LaRh2As2 (P4/nmm), -0.75% biaxial strain in the (001) plane / PW91 / theoretical bandgap: 0.00 eV; vs expt.: unstrained LaRh2As2 (tetragonal CaBe2Ge2-type, P4/nmm): band gap 0 eV (metallic, no gap)
strontium hafnium tin oxide Sr₂HfSnO₆ (#123) / GGA-PBEsol / theoretical direct band gap: 3.091 eV
intermetallic Fe₃Sn (#225) / GGA-PBE / C11: 155.3 GPa / C12: 138.6 GPa / C44: 94.21 GPa / ν (Hill average): 0.375
B20 MnSi (#198) / GGA-PBE / average volume per atom: 11.5 Å³ per atom; vs expt.: volume 11.82 Å³/atom (diffraction)
intermetallic Ni₃Pd (#225), at 5 GPa / MEAM (force field) / average volume per atom: 11.8 Å³ per atom
gallium aluminum antimonide Ga₂AlSb₃ (#156), +1.6% biaxial (0001) strain at constant perpendicular cell length / GGA-PBE / mean nearest-neighbour distance: 2.716 Å / shortest center-to-vertex distance in the Sb coordination polyhedron: 2.712 Å / maximum distance from Sb to its first-shell neighbors: 2.723 Å
intermetallic YScFe₄ (#216), -0.5% isotropic strain within the (001) plane / GGA-PBEsol / crystallographic density Dx: 6.989 g/cm^3 / mean nearest-neighbour distance: 2.593 Å / shortest center-to-vertex distance in the Fe coordination polyhedron: 2.447 Å / maximum distance from Fe to its first-shell neighbors: 2.479 Å / strain component in the direction normal to (001): 0.523 %
Zn3SeTe2 (P3m1) / Stillinger-Weber (force field) / G_Hill: 28.27 GPa / modulus of elasticity (Hill average): 74.67 GPa / C11: 114.5 GPa / C12: 54.18 GPa / C13: 45.32 GPa / C33: 107.4 GPa
intermetallic TaW₂ (#69) / BLYP / electronic density of states near the Fermi level (within about 0.2 eV): 0.444 states/eV per atom / average band velocity magnitude at EF: 8.112 10⁵ m/s
molybdenum nitride MoN (#194), -3% isotropic strain within the (0001) plane / AM05 / theoretical bandgap: 0.00 eV; vs expt.: unstrained MoN (hexagonal, ordered, P63mc): band gap 0 eV (a metal, no gap)
intermetallic Co₂AgCu₃ (#6) / r²SCAN (remark: doubtful: it includes the strain energy of another functional's geometry) / formation energy: 0.21 eV per atom
gallium nitride GaN / GGA-PBE / frequency of the lowest Γ-point optical mode (negative values denote imaginary frequencies): 137.4 cm-1 / ε∞ (isotropic average): 5.984 / static refractive index n(0) averaged over directions: 2.446; vs expt.: electronic permittivity 5.4 (wurtzite), refractive index 2.5 (298 K)